BLYP gives the point defect Zr$_\text{Hf}$ in tetragonal TiHfGe (space group P4/nmm, tetragonal) (1/8 substitution) (remark: doubtful: it includes the strain energy of another functional's geometry) a substitution energy of -0.25 eV.
HSE06 gives the point defect As$_\text{S}$ (site 4 of 4) in monoclinic SnPb$_{2}$S$_{2}$Se (space group Pm, monoclinic) (1/8 substitution) a substitution energy of 1.38 eV.
r2SCAN+rVV10 predicts that trigonal BiCoTlCl$_{6}$(11-20) (space group P312, trigonal) (thickness t = 13.4 Å) has a net moment of 0.33 μB/atom.
BEEF-vdW gives the point defect As$_\text{Ta}$ in WC-type tantalum mononitride (1/18 substitution) (remark: doubtful: it includes the strain energy of another functional's geometry) a substitution energy of 4.88 eV.
r2SCAN+SOC predicts that the point defect Mg$_\text{Si}$ in ThSi2-type yttrium disilicide (1/20 substitution) has a density of states within about 0.4 eV of the Fermi level of 0.399 states/eV per atom.
TASK predicts that a sheet of BSe (space group R3m) (4 layers) (remark: doubtful) has a mean electron mass of 0.29 m_e.
HSE06 predicts that the point defect Be$_\text{Al}$ (next to 2 As and 2 P) in tetragonal ordered In$_{0.25}$Al$_{0.75}$P$_{0.5}$As$_{0.5}$ (space group P-4m2, tetragonal) (1/12 substitution) (remark: doubtful: differences from other cells or methods may come from unequal k-meshes, smearings or other settings) has a calculated widest gap near the Fermi level of 1.418 eV.
HISS predicts that the point defect V$_\text{Sn}^{0}$ (11-fold site) in rhombohedral Sn$_{2}$Pd$_{3}$Mg$_{2}$ (space group R3m, rhombohedral) (28-atom simulation cell) has a density of states within about 0.4 eV of the Fermi level of 0.255 states/eV per atom.
LDA predicts that Sn substituting for As in AsOF (space group Pna21) (1 in 8) has a net spin moment of the cell of 1 μB and a largest spin moment on one atom of 0.628 μB.
r2SCAN gives a (0001)-cut slab of Ni$_{6}$Sc$_{2}$Si (around 11 Å in thickness, indices relative to the ordered structure's axes, outermost Ni exchanged for Pd) a density of states within about 0.2 eV of the Fermi level of 0.472 states/eV per atom.
LDA gives orthorhombic InTi$_{4}$(010) (space group Immm, orthorhombic) (thickness t = 7.8 Å) a density of states within about 0.2 eV of the Fermi level of 1.792 states/eV per atom.
r2SCAN gives the point defect Fe$_\text{Al}$ in titanium aluminum carbide 312 MAX phase (1/8 substitution) a substitution energy of 1.91 eV.
HSE06 predicts that a two-dimensional (2D) nanosheet of ZrSe$_{2}$I$_{2}$ has a calculated widest gap near the Fermi level of 2.184 eV and a calculated gap between filled and empty levels of 2.184 eV.
HSE06 predicts that monoclinic Zn$_{3}$CdMg$_{2}$S$_{6}$ (space group Cm, monoclinic) has a calculated widest gap near the Fermi level of 3.200 eV and a calculated gap between filled and empty levels of 3.200 eV.
HSE06 predicts that Sr3Pt (space group P312) has a density of states within about 0.4 eV of the Fermi level of 0.514 states/eV per atom.
GW (G₀W₀@r2SCAN) gives monoclinic HgRbF$_{2}$Br(110) (space group P2$_{1}$/m, monoclinic) (thickness t = 3.9 Å) a calculated band gap of 7.21 eV.
BEEF-vdW gives tetragonal PdNb$_{2}$Zr$_{2}$(101) (space group I4/mmm, tetragonal) (thickness t = 6.5 Å) a work function of 3.48 eV.
r2SCAN gives the point defect V$_\text{Nb}^{0}$ in orthorhombic AuRuNb (space group Cmcm, orthorhombic) (36-atom simulation cell) a density of states within about 0.4 eV of the Fermi level of 0.493 states/eV per atom.
HISS predicts that Mg2YGa4 (space group C2/c) has a density of states within about 0.4 eV of the Fermi level of 0.334 states/eV per atom.
PBEsol predicts that monoclinic Ag$_{2}$La$_{2}$O$_{5}$(100) (space group C2/m, monoclinic) (thickness t = 12.3 Å) (remark: doubtful) has a work function of 4.77 eV.
r2SCAN predicts that orthorhombic MoSeTe (space group Pnnm, orthorhombic) (remark: doubtful: it includes the strain energy of another functional's geometry) has an energy of formation of -0.50 eV/atom.
r2SCAN+D4 gives the point defect Li$_\text{Si}$ (site 3 of 5) in 15R-silicon carbide (space group R3m, rhombohedral) (1/35 substitution) a net spin moment of the cell of 3 μB and a largest spin moment on one atom of 0.371 μB.
SevenNet-l3i5 (machine-learned potential) gives trigonal Cu$_{2}$Ni$_{5}$Co$_{3}$ (space group P3m1, trigonal) an elastic constant C44 of 59.67 GPa and a Poisson's ratio (Hill average) of 0.350.
HISS gives the point defect Cu$_\text{Pt}^{0}$ in hexagonal Cu$_{2}$Pt$_{3}$Ba (space group P6/mmm, hexagonal) (36-atom simulation cell) a density of states within about 0.4 eV of the Fermi level of 0.204 states/eV per atom.
HSE06 predicts that monoclinic Mo$_{7}$W$_{5}$ (space group C2/m, monoclinic) (remark: doubtful) has a density of states within about 0.4 eV of the Fermi level of 0.394 states/eV per atom.
r2SCAN+rVV10 predicts that the point defect Al$_\text{Co}$ (site 1 of 2) in kotoite-type Co$_{3}$B$_{2}$O$_{6}$ (1/12 substitution) (remark: not the ground state) has a substitution energy of -3.68 eV.
HISS predicts that a two-dimensional (2D) nanosheet of monoclinic magnesium molybdate (space group C2/c, monoclinic) (1L) has a calculated smallest direct gap of 5.648 eV. In the lab, MgMoO4 (C2/m) shows an optical gap of 4.97 eV (the energy at which the edge's Urbach tails converge, from 100 to 500 K, by optical absorption, on a single crystal).
HSE06 predicts that the point defect Sb$_\text{Sn}$ in orthorhombic SnGa$_{3}$Ba$_{2}$ (space group Pmm2, orthorhombic) (1/4 substitution) has a substitution energy of -0.37 eV.
rVV10 gives a neutral Se vacancy (next to 2 Hf and 1 Zr) in HfZrSe3Te (space group C2/m) (36-atom cell) a calculated gap between filled and empty levels of 0.000 eV.
BEEF-vdW predicts that the point defect Cl$_\text{I}$ (next to 1 Ge) in rhombohedral HgK$_{2}$GeI$_{6}$ (space group R3, rhombohedral) (1/24 substitution) (remark: doubtful: it includes the strain energy of another functional's geometry) has a substitution energy of -0.70 eV.
r2SCAN predicts that rhombohedral Pt$_{3}$PdRh$_{4}$O$_{8}$ (space group R-3m, rhombohedral) has a density of 10.68 g/cm³, a mean distance to the nearest neighbour of 2.007 Å, a lattice constant a of 6.027 Å, a lattice constant c of 18.26 Å, a mean distance from Pd to its 2 nearest neighbours of 2.006 Å and a mean distance from Pt to its 2 nearest neighbours of 1.998 Å.
PBEsol predicts that tetragonal InRu$_{2}$Ta(110) (space group P4/mmm, tetragonal) (thickness t = 9.0 Å) has a surface energy of 2.18 J/m2.